r2SCAN gives zinc blende magnesium monoxide a bulk modulus of 126 GPa. As measured, MgO (periclase, Fm-3m) has a bulk modulus of 162 GPa (298 K).
r²SCAN+U predicts that monoclinic SrV₃O₈ (C2/m) has a bulk modulus of 60 GPa.
r2SCAN gives orthorhombic strontium cerium oxide (Pnma) a bulk modulus of 123 GPa. Measurements on SrCeO3 (Pnma) find a bulk modulus of 110 GPa (GdFeO3-type perovskite, isothermal, from high-pressure compression).
r2SCAN predicts that Cs2Pd3S4 (Fmmm) has a bulk modulus of 24 GPa.
r2SCAN predicts that Hf4Pt2In5 (P2/m) has a bulk modulus of 104 GPa.
r²SCAN+rVV10 predicts that monoclinic Hg₄SiSe₆ (Cc) has a bulk modulus of 37 GPa.
r2SCAN gives Zr4Cu3As8 (P-42m) a bulk modulus of 116 GPa.
r2SCAN gives rock salt scandium monoantimonide (Fm3̄m) a bulk modulus of 71 GPa. In the lab, it shows a bulk modulus of 58 GPa (powder, synchrotron X-ray diffraction under pressure).
r²SCAN+U gives monoclinic Li₄CoSbO₆ (C2) a bulk modulus of 118 GPa.
r2SCAN gives cubic Gd₃Ni₆Si₂ (Im3̄m) a bulk modulus of 122 GPa.
r²SCAN+U gives Ni2Mn3O8 (P63mc) a bulk modulus of 170 GPa.
r2SCAN gives tetragonal YRh₄Ga₃ (P4/mmm) a bulk modulus of 175 GPa.
r²SCAN+rVV10 gives tetragonal Zn₂GeSiP₄ (I4̄) a bulk modulus of 91 GPa.
r²SCAN+rVV10 gives monoclinic Ta₂PtSe₇ (C2/m) a bulk modulus of 40 GPa.
r2SCAN predicts that orthorhombic Pd₃Sb₂P (Cmc2₁) has a bulk modulus of 116 GPa.
r2SCAN gives tetragonal CrTiTaO₆ (P4₂nm) a bulk modulus of 234 GPa.